1. Al2Ge2O7 (No. 15): r2SCAN meta-GGA atomic volume 11.5 A^3/atom [measured: volume 11.39 Å³/atom (diffraction)]